Calculated properties

| Crystal | Space group | System | Functional | Volume per atom [Å^3/atom] | experimental value |
|---|---|---|---|---|---|
| LaAgCdSb2 | P3m1 | - | PET-OMat-S (machine-learned potential) | 29.2 | - |
| Cs2 H4 Sr1 | I4/mmm, No. 139 | - | OFR2 | 25.2 | - |
| SrPb2Bi | P4/mmm | +0.8% biaxial strain in the (110) plane | DFT-PBEsol | 30.9 | - |
| Bi1 K1 Li2 | Pmmn, No. 59 | - | PET-OMAD-S+D3(BJ) (machine-learned potential) | 25.6 | - |
| BaZnO2 | P3121 | - | AM05 | 16.6 | volume 16.84 Å³/atom (diffraction) |
| Al1 Cu1 Se1 Te1 | I2$_{1}$2$_{1}$2$_{1}$, No. 24 | - | hybrid DFT (HSE06) | 24.8 | - |
| Nb2 Pd3 Pt3 | C222, No. 21 | - | rev-vdW-DF2 | 15.6 | - |
| Al3 Ir2 Pd1 Zr3 | P$\bar{6}$2m, No. 189 | - | hybrid DFT (HSE06) | 17.3 | - |
| MgCd4Se5 | I-4m2 | - | DFT (LDA) | 27.2 | - |
| Cu1 Ga1 La1 Ni1 | R3m, No. 160 | - | r2SCAN+rVV10 | 18.6 | - |
| Ag1 Ca2 | I4/mcm, No. 140 | - | PET-OMat-S (machine-learned potential) | 31.4 | - |
| Pb4 Sn1 Te5 | C2/m, No. 12 | - | DFT (r2SCAN) | 34.4 | - |
| ZrPt6Si4 | P-6m2 | - | DFT-PBEsol | 15.1 | - |
| Na2LaO6I | R-3 | -1% biaxial strain in the (11-20) plane | MACE-MPA-0 (machine-learned potential) | 14.0 | - |
| Ga2 La1 Mg1 Ni2 | P$\bar{3}$m1, No. 164 | at 9 GPa | HSEsol | 16.2 | - |
| Al4 S7 Sr1 | C2/c, No. 15 | +2% uniaxial strain along [010] | DFT (r2SCAN) | 24.7 | - |